Simulation summary

compound  space group  case  functional  remark  result  observed
Pb3Cd2Se5  C2/m  (010) surface, 6.0 Å film  r²SCAN  -  ionization potential 4.89 eV  -
CdI2-type iron(II) bromide  -  two-dimensional (2D) nanosheet, 3 layers  r²SCAN+rVV10  -  density of states within about 0.2 eV of the Fermi level 0.811 states/eV per atom; spin polarisation near the Fermi level -100 %; largest spin moment on one atom 3.577 μB  -
CdMnCl4  C2/m, No. 12  two-dimensional (2D) nanosheet, 2 layers  rev-vdW-DF2  -  calculated band gap 1.84 eV  -
CoRuSi4  P4/mmm, No. 123  -  GGA-PBEsol  doubtful: the cell and its end members may not have kept one structure  energy of mixing from CoSi2 and RuSi2 in the Fm-3m structure -10.88 meV/atom  -
HZO  I4_1/a, No. 88  neutral O monovacancy, 24-atom cell  mBJ  -  calculated widest gap near the Fermi level 2.772 eV; calculated gap between filled and empty levels 1.946 eV  -
SnCSi14  P-42m  neutral Si vacancy (site 2 of 5), 32-atom cell, from the pure elements  GGA-PBEsol  -  defect formation energy 2.60 eV  -
hcp magnesium  -  (10-10) surface, 5.5 Å film  PBE+D3(BJ)  -  density of states within about 0.2 eV of the Fermi level 0.515 states/eV per atom  -
silica  Fddd, No. 70  neutral Si monovacancy, 36-atom cell  GGA-PBE  -  net spin moment of the cell 4 μB; largest spin moment on one atom 0.583 μB  -
Sn8Sb4BrCl3  R-3m, No. 166  -  MACE-MPA-0 (machine-learned potential)  -  energy of formation -0.31 eV per atom  -
Ga2AsSb  R3m, No. 160  neutral Sb monovacancy (site 1 of 2), 32-atom cell, from the pure elements  DFT-LDA  doubtful: it includes the strain energy of another functional's geometry  defect formation energy 2.59 eV  -
layered lithium niobite  -  (11-20) surface, 7.2 Å film  GGA-PBEsol  -  ionization potential 3.05 eV  -
Mg3Zn2S5  I4/mmm  neutral S vacancy (next to 4 Mg and 2 Zn), 50-atom cell, from the pure elements  GGA-PBE  doubtful: it includes the strain energy of another functional's geometry  defect formation energy 3.13 eV  -
MgZn2O3  Cm, No. 8  -  GGA-PBE  -  calculated band gap 1.44 eV  MgZn2O3 (alloy, P63mc): band gap 3.99 eV (film, optical transmission)
tetragonal zirconia  -  (100) surface, 5.4 Å film  GGA-PBE  -  calculated band gap 2.65 eV  bulk ZrO2 (tetragonal, P42/nmc): band gap 5.8 eV
NbSnS4  P2/m, No. 10  two-dimensional (2D) nanosheet, 1 layer  optB88-vdW  -  cleavage energy 0.43 J/m²  -
TaW  -  (100) film, about 11 Å thick, with Mo for the outermost Ta  GGA-PBE  -  work function 4.08 eV  -
mercury selenide  P3_221, No. 154  substitutional Zn on the Hg site, 1 in 12  HSE06@PBE  -  calculated widest gap near the Fermi level 1.562 eV; calculated gap between filled and empty levels 1.562 eV  undoped HgSe (F-43m): band gap 0.0 eV (zero-gap material)
diindium pentatelluride  I4/m, No. 87  (100) surface, 12.0 Å film  GGA-PBEsol  -  calculated smallest direct gap 1.026 eV  -
SnSi4CGe4  Cm  neutral Si vacancy (site 3 of 4), 30-atom cell  BLYP  -  density of states within about 0.4 eV of the Fermi level 0.134 states/eV per atom  -
In2SeS  R3m, No. 160  -  rev-vdW-DF2  -  mean electron mass 0.10 electron masses  -
strontium subnitride  R-3m, No. 166  (11-20) surface, 9.5 Å film  r²SCAN  doubtful: it includes the strain energy of another functional's geometry  surface energy 0.69 J/m²  -
tungsten disilicide  -  (110) thin film, about 11 Å thick, with Nb for the outermost W  GGA-PBE  -  density of states within about 0.2 eV of the Fermi level 0.421 states/eV per atom  -
Ag5O6I  R-3c, No. 167  -  MACE-MPA-0 (machine-learned potential)  -  energy of formation -0.32 eV per atom  -
TaNbO5  Cm, No. 8  -  GGA-PBE  -  mean electronic relative permittivity 3.975; long-wavelength refractive index (mean over directions) 1.994  -